Calculated properties

formula & symmetry & system & theory & volume per atom [Å3/atom] & experimental value \\
\hline
Ti$_4$V$_4$C$_3$N & I4mm, #107 & - & HSE06 & 11 & - \\
cubic ZrC & - & biaxial ε$_∥$ = +1.5%, (110) plane & PBEsol & 13 & unstrained ZrC (Fm-3m): volume = 12.98 Å³/atom (298 K, diffraction) \\